DFT results

Task: estimate the r2SCAN+U result for MgNiW2O8 (P1) (at 600 K).
Answer: lattice thermal conductivity (k$_L$) 2.7 W/(m·K), lattice thermal conductivity κ$_l$ in the absence of isotopic disorder 2.7 W/(m·K), lattice thermal conductivity at a grain size of 100 nm 2.2 W/(m·K), lattice thermal diffusivity 0.81 mm²/s, isochoric heat capacity Cv 3.33 MJ/(m³ K) and heat-capacity-weighted phonon–phonon linewidth in per cent of frequency 4.2

Q: What does r2SCAN+rVV10 give for BiSe2 (C2/m) (at 300 K)?
A: The κ$_L$ along a is 1.1 W/(m·K), the lattice thermal conductivity along the b axis is 2.0 W/(m·K) and the κ$_{ph}$ ∥ c is 0.80 W/(m·K).

Task: estimate the r2SCAN+rVV10 result for MgZnSn$_2$As$_4$ (I$\bar{4}$) (at 300 K).
Answer: lattice thermal conductivity (k$_L$) 12 W/(m·K), lattice thermal conductivity κ$_l$ in the absence of isotopic disorder 13 W/(m·K), lattice thermal conductivity at a grain size of 100 nm 4.9 W/(m·K), lattice thermal diffusivity 8.3 mm²/s, isochoric heat capacity Cv 1.49 MJ/(m³ K) and heat-capacity-weighted phonon–phonon linewidth in per cent of frequency 0.81

Task: estimate the r2SCAN meta-GGA result for NaSr3BiO6 (R-3c) (at 300 K).
Answer: κ$_L$ along a 3.4 W/(m·K), lattice thermal conductivity along the b axis 3.4 W/(m·K) and κ$_{ph}$ ∥ c 4.0 W/(m·K)

Task: estimate the r2SCAN meta-GGA result for CoRu$_7$ (P$\bar{6}$m2) (at 300 K) (remark: metallic, and in good metals electrons carry most of the heat; the lattice part leaves out scattering by electrons, so may be too high).
Answer: lattice thermal conductivity (k$_L$) 20 W/(m·K), lattice thermal conductivity κ$_l$ in the absence of isotopic disorder 26 W/(m·K), lattice thermal conductivity at a grain size of 100 nm 15 W/(m·K), lattice thermal diffusivity 6.9 mm²/s, isochoric heat capacity Cv 2.92 MJ/(m³ K) and heat-capacity-weighted phonon–phonon linewidth in per cent of frequency 0.29

Q: What does r2SCAN meta-GGA give for Y2O2Se (P-3m1) (at 300 K)?
A: The κ$_L$ along a is 16 W/(m·K), the lattice thermal conductivity along the b axis is 16 W/(m·K) and the κ$_{ph}$ ∥ c is 14 W/(m·K).

Task: estimate the r2SCAN meta-GGA result for Li$_4$RhSbO$_6$ (C2) (at 300 K).
Answer: lattice thermal conductivity (k$_L$) 3.5 W/(m·K), lattice thermal conductivity κ$_l$ in the absence of isotopic disorder 3.5 W/(m·K), lattice thermal conductivity at a grain size of 100 nm 2.7 W/(m·K), lattice thermal diffusivity 1.0 mm²/s, isochoric heat capacity Cv 3.36 MJ/(m³ K) and heat-capacity-weighted phonon–phonon linewidth in per cent of frequency 6.0

Task: estimate the r2SCAN+rVV10 result for Sr$_3$Si$_2$P$_4$ (C2/c) (at 300 K).
Answer: lattice thermal conductivity (k$_L$) 3.7 W/(m·K), lattice thermal conductivity κ$_l$ in the absence of isotopic disorder 3.7 W/(m·K), lattice thermal conductivity at a grain size of 100 nm 2.2 W/(m·K), lattice thermal diffusivity 2.5 mm²/s, isochoric heat capacity Cv 1.48 MJ/(m³ K) and heat-capacity-weighted phonon–phonon linewidth in per cent of frequency 1.2

Q: What does r2SCAN meta-GGA give for double perovskite Ca$_2$InOsO$_6$ (at 300 K)?
A: The lattice thermal conductivity (k$_L$) is 5.5 W/(m·K), the lattice thermal conductivity κ$_l$ in the absence of isotopic disorder is 5.5 W/(m·K), the lattice thermal conductivity at a grain size of 100 nm is 3.8 W/(m·K), the lattice thermal diffusivity is 2.0 mm²/s, the isochoric heat capacity Cv is 2.69 MJ/(m³ K) and the heat-capacity-weighted phonon–phonon linewidth in per cent of frequency is 2.3.

Q: What does r2SCAN+rVV10 give for GaTe (R$\bar{3}$m) (at 300 K)?
A: The lattice thermal conductivity (k$_L$) is 9.7 W/(m·K), the lattice thermal conductivity κ$_l$ in the absence of isotopic disorder is 10 W/(m·K), the lattice thermal conductivity at a grain size of 100 nm is 5.0 W/(m·K), the lattice thermal diffusivity is 7.5 mm²/s, the isochoric heat capacity Cv is 1.30 MJ/(m³ K) and the heat-capacity-weighted phonon–phonon linewidth in per cent of frequency is 0.70.
In the lab, GaTe (C2/m) shows a thermal conductivity of 8 W/(m K) (single crystal, 300 K, laser flash).

Task: estimate the r2SCAN meta-GGA result for ordered Mg$_{0.5}$Hg$_{0.5}$O (C2/c) (at 300 K).
Answer: lattice thermal conductivity (k$_L$) 12 W/(m·K), lattice thermal conductivity κ$_l$ in the absence of isotopic disorder 12 W/(m·K), lattice thermal conductivity at a grain size of 100 nm 8.5 W/(m·K), lattice thermal diffusivity 4.8 mm²/s, isochoric heat capacity Cv 2.58 MJ/(m³ K) and heat-capacity-weighted phonon–phonon linewidth in per cent of frequency 2.3

Task: estimate the r2SCAN+rVV10 result for SeO2 (P42/mbc) (at 300 K).
Answer: lattice thermal conductivity (k$_L$) 2.4 W/(m·K), lattice thermal conductivity κ$_l$ in the absence of isotopic disorder 2.5 W/(m·K), lattice thermal conductivity at a grain size of 100 nm 2.1 W/(m·K), lattice thermal diffusivity 1.1 mm²/s, isochoric heat capacity Cv 2.16 MJ/(m³ K) and heat-capacity-weighted phonon–phonon linewidth in per cent of frequency 3.1

Q: What does r2SCAN+rVV10 give for CdI2-type HfS$_2$ (at 600 K)?
A: The lattice thermal conductivity (k$_L$) is 6.2 W/(m·K), the lattice thermal conductivity κ$_l$ in the absence of isotopic disorder is 6.3 W/(m·K), the lattice thermal conductivity at a grain size of 100 nm is 3.9 W/(m·K), the lattice thermal diffusivity is 3.5 mm²/s, the isochoric heat capacity Cv is 1.80 MJ/(m³ K) and the heat-capacity-weighted phonon–phonon linewidth in per cent of frequency is 6.0.

Task: estimate the r2SCAN meta-GGA result for Rb$_2$Ti(IO$_3$)$_6$ (R$\bar{3}$) (at 600 K).
Answer: lattice thermal conductivity (k$_L$) 0.91 W/(m·K), lattice thermal conductivity κ$_l$ in the absence of isotopic disorder 0.92 W/(m·K), lattice thermal conductivity at a grain size of 100 nm 0.88 W/(m·K), lattice thermal diffusivity 0.38 mm²/s, isochoric heat capacity Cv 2.38 MJ/(m³ K) and heat-capacity-weighted phonon–phonon linewidth in per cent of frequency 7.3

Q: What does r2SCAN meta-GGA give for Ir$_2$S$_3$ (R$\bar{3}$c) (at 300 K)?
A: The lattice thermal conductivity (k$_L$) is 32 W/(m·K), the lattice thermal conductivity κ$_l$ in the absence of isotopic disorder is 33 W/(m·K), the lattice thermal conductivity at a grain size of 100 nm is 14 W/(m·K), the lattice thermal diffusivity is 15 mm²/s, the isochoric heat capacity Cv is 2.15 MJ/(m³ K) and the heat-capacity-weighted phonon–phonon linewidth in per cent of frequency is 0.29.

Q: What does r2SCAN meta-GGA give for Er$_2$(SeO$_3$)$_3$ (P$\bar{1}$) (at 600 K)?
A: The lattice thermal conductivity (k$_L$) is 1.2 W/(m·K), the lattice thermal conductivity κ$_l$ in the absence of isotopic disorder is 1.2 W/(m·K), the lattice thermal conductivity at a grain size of 100 nm is 1.1 W/(m·K), the lattice thermal diffusivity is 0.46 mm²/s, the isochoric heat capacity Cv is 2.56 MJ/(m³ K) and the heat-capacity-weighted phonon–phonon linewidth in per cent of frequency is 8.0.